First-principles data

HSE06@PBE predicts that a (1 0 0) slab of BaLi₂GeS₄ in #121 (16.7 Å film) has a calculated Eg of 3.23 eV. Measurements on bulk BaLi2GeS4 (I-42m) find a band gap of 3.66 eV (powder).

DFT-PBE predicts that 1T-niobium diselenide has a calculated Eg of 0.00 eV. In the lab, NbSe2 (2H, P63/mmc) shows a band gap of 0 eV (a metal, no gap).

GW (G₀W₀@PBE) predicts that ordered Al₀.₅Ga₀.₅N in #8 has a calculated Eg of 4.16 eV.

HSE06@PBE predicts that an atomically thin sheet of ordered Sn₀.₅Ge₀.₅SSe in #6 (1 layer) has a calculated Eg of 1.00 eV.

DFT-PBE gives the (11-20) surface of La2ScFeO6 in P-6m2 (5.7 Å film) (remark: not the ground state) a calculated Eg of 0.00 eV.

GW (G₀W₀@PBE) predicts that ordered Ga₀.₂₅Al₀.₇₅P₀.₂₅As₀.₇₅ in #38 has a calculated Eg of 1.83 eV.

DFT-r2SCAN predicts that a (112̄0) slab of Al₂O₃ (aluminium oxide) in #160 (9.1 Å film) has a calculated Eg of 4.10 eV. Experiment gives bulk Al2O3 (phase not stated) a band gap of 8.7 eV (approximate value).

rSCAN gives a (1 0 0) slab of tetragonal hafnium dioxide (7.1 Å film) a calculated Eg of 4.30 eV. In the lab, bulk HfO2 (monoclinic, P21/c) shows a band gap of 6.0 eV (approximate).

DFT-PBEsol gives a sheet of WSeTe a calculated Eg of 1.47 eV.

DFT-PBE predicts that SrCaPCl in P4/mmm has a calculated Eg of 0.20 eV.

HSE06@PBE predicts that a (010) film of MgZnO2 (about 11 Å thick ({10-10} on the underlying hexagonal axes)) has a calculated Eg of 3.49 eV.

DFT-PBE gives a (1 1 0) slab of KAg₃Se₂ in #12 (12.7 Å film) a calculated Eg of 1.51 eV. Measurements on bulk KAg3Se2 (C2/m) find a band gap of 1.0 eV (powder, UV-vis spectroscopy).

DFT-PBEsol gives an atomically thin sheet of Nb₃SnS₈ a calculated Eg of 0.00 eV.

DFT-PBE predicts that pseudobrookite-type magnesium dititanate has a calculated Eg of 2.83 eV. Experimentally, it has a band gap of 3.6 eV (298 K).

HSE03 gives CrVO₃ in #161 (remark: not the ground state) a calculated Eg of 2.27 eV.

PBE0@PBE gives InAlN2 in P3m1 a calculated Eg of 2.54 eV. Experiment gives Al0.5In0.5N (alloy, wurtzite, P63mc) an optical gap of 2.56 eV (film, sputtered on sapphire, degenerate n-type 10^20-10^21 cm-3, Burstein-Moss shifted).

DFT-r2SCAN predicts that a (112̄0) slab of ordered Cd₀.₅Hg₀.₅Se₀.₂₅Te₀.₇₅ in #160 (6.9 Å film) has a calculated Eg of 1.26 eV.

HSE06@PBE predicts that an atomically thin sheet of ordered W₀.₅Mo₀.₅SSe in #8 (5 layers) has a calculated Eg of 1.42 eV. In experiments on W0.5Mo0.5SSe (alloy, P63/mmc), the optical gap is 1.74 eV (nanostructure, UV-Vis absorbance).

HSE06@PBE predicts that ordered CsBr₀.₂₅Cl₀.₇₅ in #229 has a calculated Eg of 6.33 eV.

DFT-PBEsol gives a (0 1 0) slab of ScCu₃In₂O₆ in #12 (9.8 Å film) a calculated Eg of 0.70 eV.

DFT (LDA) predicts that the (101) surface of Ca3Cu2O4Cl2 in I4/mmm (3.8 Å film) has a calculated Eg of 0.00 eV. Experiment gives bulk Ca3Cu2O4Cl2 (I4/mmm) a band gap of 1.4 eV (single crystal, 77 K, scanning tunnelling spectroscopy).

DFT-HSE06 predicts that YSc₂Al₃N₆ in #8 has a calculated Eg of 2.07 eV.

HSE06@PBE predicts that a (0 0 1) slab of alpha-cristobalite silicon dioxide in #92 (6.9 Å film) has a calculated Eg of 5.51 eV. Experiment gives bulk SiO2 (phase not stated) a band gap of 9.0 eV (indirect).

HSE03 gives MgZnSnO₄ in #26 a calculated Eg of 3.00 eV.

HSE06@PBE gives a (112̄0) slab of KBiS₂ (potassium bismuth sulfide) in #166 (8.2 Å film) a calculated Eg of 2.71 eV. In experiments on KBiS2 (R-3m), the optical gap is 1.55 eV (at room temperature, by diffuse reflectance, on a powder).

DFT-r2SCAN predicts that the (100) surface of WMoSi4 in Cmmm (9.0 Å film) has a calculated Eg of 0.00 eV.

PBE0@PBE gives norsethite BaMgC₂O₆ in #166 a calculated Eg of 6.96 eV.

PBE0@PBE predicts that an atomically thin sheet of BiSbSeTe₂ in #160 (2 layers) has a calculated Eg of 1.17 eV.

HSE06@PBE gives a (112̄0) slab of CuPt-ordered Ga₀.₅Al₀.₅As (16.0 Å film) a calculated Eg of 1.54 eV.

HSE06@PBE gives a (1 1 0) slab of HfGeTe₄ in #36 (11.5 Å film) a calculated Eg of 0.96 eV. Measurements on bulk HfGeTe4 (Cmc21) find a band gap of 0.6 eV (UV-vis-NIR absorption).

DFT-PBE gives a (112̄0) thin film of YAlO₃ (yttrium orthoaluminate) (about 11 Å thick) a calculated Eg of 4.00 eV.

r2SCAN+D3(BJ) gives α-arsenic(III) selenide a calculated Eg of 1.54 eV. In the lab, it shows a band gap of 1.8 eV.